Calculated properties

## Hf2CN4 in P-3m1, +2% biaxial strain in the (0001) plane
DFT (r2SCAN) results
cell volume per atom: 12.6 Å^3/atom

## CoCd4 in Ibam
HSE12 results
density of states N(E) averaged over approximately EF ± 0.2 eV: 0.277 states/eV per atom
spin polarization around the Fermi energy: -11.42 %
largest local spin magnetic moment μ_spin: 1.748 μB

## Ni6Fe6CoMn3 in I4mm, +1.5% uniaxial strain along [001]
DFT-PBEsol results
cell volume per atom: 11.0 Å^3/atom

## InPt2U2 in P4/mbm
hybrid DFT (HSE06) results
remark: not the ground state
magnetic moment per atom: 0.89 μB per atom

## C52H32N6 in P-1, at 1.5 GPa
DD-RSH-CAM results
computed energy band gap: 3.50 eV

## NiCoHfSi2 in Cccm, +2.4% biaxial strain in the (001) plane, other dimensions held
DFT (r2SCAN) results
computed energy band gap: 0.00 eV

## anatase TiO2 in I41/amd, +0.75% shear strain between [001] and [110]
hybrid DFT (HSE06) results
electron effective mass: 0.61 m₀
lab value: unstrained TiO2 (anatase, I41/amd): electron mass 1 m_e (single crystal)

## HfTiO4 (hafnium titanate) in Cmmm
BEEF-vdW results
heat of formation: -3.29 eV atom⁻¹
lab value: HfTiO4 (orthorhombic alpha-PbO2 type, disordered, Pbcn): formation enthalpy -2034 kJ/mol (powder, 298 K, oxide-melt solution calorimetry with tabulated oxide enthalpies)

## RuIr in P-3m1, -3% biaxial strain in the (0001) plane, other dimensions held
DFT (r2SCAN) results
Fermi velocity averaged over the Fermi surface: 5.735 10⁵ m/s
E_strain: 74.12 meV atom⁻¹
⟨σ∥⟩ (tension positive): -30.83 GPa

## CoPt5 in C2/m, at 16 GPa
hybrid DFT (HSE06) results
magnetic moment per atom: 0.59 μB per atom

## Al3Ti4 in P6/mmm, +2% uniaxial strain along [11-20], other dimensions held
DFT-PBEsol results
computed energy band gap: 0.00 eV

## ZrICl in P-1
rVV10 results
bulk elastic modulus: 30 GPa

## TiNb2AlC2 in P63/mmc
MACE-MPA-0 (machine-learned potential) results
remark: without LO-TO splitting
ω_max(Γ): 652 1/cm

## Ga4InCu2 in C2/m, +3% biaxial strain in the (100) plane
SOGGA results
remark: doubtful
E_strain: 7.038 meV atom⁻¹

## Zr6HfSc in P-6m2
PET-OMat-S (machine-learned potential) results
shear modulus (VRH average): 46.31 GPa
polycrystalline Young's modulus (Hill): 118.2 GPa
c11: 153.2 GPa
c12: 49.38 GPa
c13: 55.14 GPa
c33: 170.0 GPa

## Rb2PbCd2Se4 in C2/m, at 2 GPa
DFT-PBEsol results
computed energy band gap: 1.13 eV

## ScY3La2Se9 in P3m1
DFT-PBEsol results
heat of formation: -1.76 eV atom⁻¹

## Hg2C in Fm-3m
MN15-L results
density of states N(E) averaged over approximately EF ± 0.2 eV: 0.294 states/eV per atom
Fermi velocity averaged over the Fermi surface: 5.093 10⁵ m/s

## HfSc8P6 in R-3, at 1.5 GPa
r2SCAN+D3(BJ)-ATM results
cell volume per atom: 19.8 Å^3/atom

## InMnVF6 in P-31c
DFT (r2SCAN) results
largest local spin magnetic moment μ_spin: 4.596 μB
configurational energy (P312 ordering taken as zero): -0.274 meV atom⁻¹

## BiMg6Ca3Sb2As3 in P31m
PET-MAD-S 1.6 (machine-learned potential) results
heat of formation: -0.96 eV atom⁻¹

## ZnCdTe2 in P-4m2, +1% uniaxial strain along [110]
hybrid DFT (HSE06) results
cell volume per atom: 32.1 Å^3/atom

## Ga2Cd in I4/mmm, on the lattice of InGa2
DFT (LDA) results
density of states N(E) averaged over approximately EF ± 0.2 eV: 0.388 states/eV per atom
Fermi velocity averaged over the Fermi surface: 11.86 10⁵ m/s

## Nb2RuCo3Si4 in P-4m2, at 15 GPa
DFT-PBEsol results
cell volume per atom: 12.3 Å^3/atom

## B2 FeCo, +4.5% biaxial strain in the (110) plane
WC results
magnetic moment per atom: 2.26 μB per atom
lab value: unstrained FeCo (Pm-3m): saturation moment per atom 2.5 μB (0 K)

## TlMoO4 in Cmmm
MS2 results
magnetic moment per atom: 0.17 μB per atom

## Sn2VS3Te3 in P3m1
r2SCAN+rVV10 results
magnetic moment per atom: 0.15 μB per atom

## PbIBr2 in C2/m
r2SCAN+D3(BJ) results
remark: doubtful
mh* (harmonic average over directions): 0.710 m₀

## Ti4S5Te3 in Pm
PET-MAD-S 1.6 (machine-learned potential) results
remark: doubtful: it includes the strain energy of another functional's geometry
heat of formation: -1.29 eV atom⁻¹

## Ga4CuNi5 in P4/mmm, -2.4% biaxial strain in the (001) plane
DFT (r2SCAN) results
density of states N(E) averaged over approximately EF ± 0.2 eV: 0.452 states/eV per atom
⟨σ∥⟩ (tension positive): -2.047 GPa

## RuTiZrPb3O9 in Amm2, -1.2% biaxial strain in the (100) plane
r2SCAN+rVV10 results
magnetic moment per atom: 0.13 μB per atom

## IrMg2O4 in P2/m
DFT-PBEsol results
remark: doubtful; without LO-TO splitting
ω_max(Γ): 660 1/cm